Calculated properties

- CsInI2 (P-3m1): MACE-MPA-0 (machine-learned potential) volume 51.6 Å^3/atom
- ZnPdO2 (Pmna): r2SCAN meta-GGA calculated direct band gap 1.492 eV
- SbB3N4 (Pmm2): DFT-LDA ΔE_f -0.18 eV per atom
- InSn3 (Fm-3m): MACE-MPA-0 (machine-learned potential) volume 27.4 Å^3/atom
- TaW5Mo2 (Pm): DFT (PBEsol) density of states within about 0.2 eV of the Fermi energy 0.450 states/eV per atom
- HfTi3CN (Amm2): DFT (PBE) density of states within about 0.2 eV of the Fermi energy 0.577 states/eV per atom
- L12 VPd3: revPBE volume 15.1 Å^3/atom; vs experiment: VPd3 (I4/mmm): volume = 14.34 Å³/atom (diffraction)
- W2Mo2S7Se (Cm), -1% uniaxial strain along [001]: MACE-MPA-0+D3(BJ) (machine-learned potential) strain energy 1.436 meV/atom, uniaxial stress (+ tensile, − compressive) -2.517 GPa
- ordered In0.5Ga0.5Te, 2D sheet: DFT (PBE) (remark: doubtful) m_h* (harmonic average over directions) 0.241 mₑ
- ordered Zr0.25Ti0.75O2 (C222): DFT (PBE) m_e* 0.68 mₑ
- ordered InSe0.5S0.5 (R3m), -1.5% uniaxial strain along [0001]: PET-OMat-S+D3(BJ) (machine-learned potential) (remark: without LO-TO splitting) highest optical phonon frequency at Γ 260 cm⁻¹
- KF, sheet: HSE06 hybrid DFT electron affinity 0.85 eV
- ZrSnSe2Te2, 2D sheet: DFT (PBE) mean nearest-neighbour distance 2.770 angstrom, distance between the outermost atomic planes 3.446 angstrom, lattice constant a 3.892 angstrom, unit cell dimension b 7.061 angstrom, average Zr-site bond length (6 nearest neighbors) 2.820 angstrom
- ordered Mg0.5Hg0.5Te5 (C2/m): WC density of states within about 0.4 eV of the Fermi energy 0.331 states/eV per atom
- CdHgSTe (P3m1), +1.6% biaxial strain in the (0001) plane, other dimensions held: Stillinger-Weber (force field) lowest ω_opt(Γ) (< 0 if imaginary) 55.28 cm⁻¹
- NiCuAl2 (R3m), on the lattice of NiAgAl2: r2SCAN meta-GGA calculated E_gap 0.00 eV
- AlB3N4 (Pmm2): DFT-LDA volume 9.7 Å^3/atom
- NiSb3 (Im-3): r2SCAN meta-GGA density of states within about 0.4 eV of the Fermi energy 0.496 states/eV per atom
- BaSrTi2O6 (P4/mmm), +1.5% shear strain between [110] and [001]: DFT (PBEsol) strain energy 0.859 meV/atom, shearing stress (τ) 1.613 GPa
- rocksalt LiI, at 2 GPa: HSE06@PBE calculated direct band gap 5.604 eV; vs experiment: LiI (NaCl structure, Fm-3m) at ambient pressure: band gap = 6.1 eV
- GeC (Cm): DFT (PBE) volume 12.5 Å^3/atom
- ordered Sn0.5Ge0.5Se (Pmc2_1), -1.5% uniaxial strain along [100]: HSE06@PBE calculated E_gap 1.06 eV
- ordered Ge0.75Si0.25 (P3m1): GFN1-xTB (tight binding) lowest ω_opt(Γ) (< 0 if imaginary) 46.31 cm⁻¹
- Fe4MnC2As (I4/mcm): DFT (PBE) ΔE_f 0.21 eV per atom